{"formula": "orthorhombic silver orthothiophosphate", "sg": "Pmn21", "xc": "r²SCAN", "directionally averaged hole effective mass (harmonic mean) [mₑ]": 0.972}
{"formula": "tetragonal ordered Al0.8Ga0.2N", "sg": "I-4m2", "xc": "r²SCAN", "elastic constant C33 [GPa]": 302.8, "elastic constant C44 [GPa]": 190.5, "ν (Hill average)": 0.244, "estimated Vickers hardness (empirical correlation) [GPa]": 19.55, "aggregate compressional wave velocity VP [km/s]": 9.927, "polycrystalline transverse sound velocity [km/s]": 5.780}
{"formula": "hexagonal TiZnAl", "sg": "P63/mmc", "xc": "r²SCAN", "remark": "doubtful", "DOS near EF (about ±0.2 eV) [states/eV per atom]": 0.479}
{"formula": "cubic Cr6InSi", "sg": "Pm-3", "xc": "PET-OMat-S (machine-learned potential)", "lowest optical phonon frequency at Γ (imaginary shown as negative) [cm-1]": 136.7}
{"formula": "monoclinic ordered Mg1.5Zn0.25Cd0.25IrSi", "sg": "Cm", "xc": "LDA", "DOS near EF (about ±0.4 eV) [states/eV per atom]": 0.237}
{"formula": "rhombohedral Pt3Ag5", "sg": "R-3m", "xc": "PBEsol", "remark": "doubtful", "DOS near EF (about ±0.2 eV) [states/eV per atom]": 0.384}
{"formula": "La8P4Se2S", "sg": "C2/m", "case": "-0.8% uniaxial strain along [010]", "xc": "HSE12+SOC", "DOS near EF (about ±0.4 eV) [states/eV per atom]": 0.364}
{"formula": "GeTiO3", "sg": "P4mm", "xc": "sX-LDA", "optical absorption threshold at 10 per micron [eV]": 4.181, "optical reflectivity at a wavelength of 589 nm [%]": 16.32, "refractive index at 589 nm": 2.355, "k (589 nm)": 0.000, "refractive index at 193 nm": 3.006, "k (193 nm)": 1.054}
{"formula": "cubic BaSrCrSnO6", "sg": "F-43m", "xc": "r2SCAN+SOC", "DOS near EF (about ±0.2 eV) [states/eV per atom]": 0.490, "max. atomic spin moment ms [Bohr magnetons]": 2.115, "highest atom-resolved orbital moment mL in absolute value [Bohr magnetons]": 0.044}
{"formula": "rhombohedral Fe3Ge2", "sg": "R-3m", "case": "120° magnetically ordered state", "xc": "PBEsol", "mean distance to the closest neighbouring atom [Å]": 2.436}
{"formula": "LaRuC2", "sg": "Amm2", "xc": "PBEsol", "DOS near EF (about ±0.2 eV) [states/eV per atom]": 0.449, "average band velocity magnitude at EF [10⁵ m/s]": 3.641, "relative total energy (Cmcm phase taken as zero) [meV/atom]": 48.94}
{"formula": "tetragonal Hf9Pd11", "sg": "I4/m", "xc": "r²SCAN", "formation enthalpy [eV atom⁻¹]": -0.69}
{"formula": "C6Al2Cl10N2S4", "sg": "P-1", "case": "at 1.5 GPa", "xc": "HSE06+D3", "calculated direct band gap [eV]": 1.520}
{"formula": "triclinic C31H27NO", "sg": "P1", "case": "(100) biaxial strain, ε = -1.2%", "xc": "CHGNet 0.3.0+D3(BJ) (machine-learned potential)", "mean atomic volume [Å³/atom]": 8.6, "observed": "unstrained C31H27NO (P1): volume = 9.54 Å³/atom (293 K, diffraction)"}
{"formula": "tetragonal Sr2Sc2O5", "sg": "P4/mmm", "xc": "MS2", "formation enthalpy [eV atom⁻¹]": -3.30}
{"formula": "orthorhombic Ti4N3O", "sg": "Cmmm", "case": "at the lattice parameters of Ti4C3O", "xc": "HSE06", "calculated E_gap [eV]": 0.00}
{"formula": "CaFe2C2", "sg": "I4/mmm", "case": "at 2 GPa", "xc": "r²SCAN", "DOS near EF (about ±0.2 eV) [states/eV per atom]": 0.508}
{"formula": "tetragonal Ni2AuZn", "sg": "P4/mmm", "xc": "LDA", "DOS near EF (about ±0.2 eV) [states/eV per atom]": 1.011, "average band velocity magnitude at EF [10⁵ m/s]": 2.659, "spin polarisation near the Fermi level [%]": -27.58, "max. atomic spin moment ms [Bohr magnetons]": 0.191}
{"formula": "tetragonal ScIrRuB2", "sg": "I-4m2", "xc": "MACE-MPA-0 (machine-learned potential)", "remark": "without LO-TO splitting", "highest Γ-point phonon frequency [cm-1]": 457}
{"formula": "orthorhombic HfZr2PtAu2Al3", "sg": "Amm2", "case": "(001) biaxial strain, ε = -4.5%", "xc": "optB88-vdW", "DOS near EF (about ±0.2 eV) [states/eV per atom]": 0.382, "strain energy [meV/atom]": 57.87, "mean in-plane normal stress in the tension-positive convention [GPa]": -11.65}
{"formula": "monoclinic ordered Cs0.5K0.5AuCl4", "sg": "C2", "case": "+3% shear, axes [010] and [001]", "xc": "PBEsol", "strain energy [meV/atom]": 0.537, "stress in shear [GPa]": 0.196}
{"formula": "rhombohedral K4BeAsP", "sg": "R3m", "xc": "r2SCANh", "calculated direct band gap [eV]": 1.868}
{"formula": "monoclinic zinc molybdenum oxide", "sg": "P2/c", "xc": "WC", "calculated direct band gap [eV]": 2.273, "observed": "band gap = 3.22 eV (wolframite)"}
{"formula": "cubic BeIn5O8", "sg": "F-43m", "xc": "N12", "mean atomic volume [Å³/atom]": 12.5}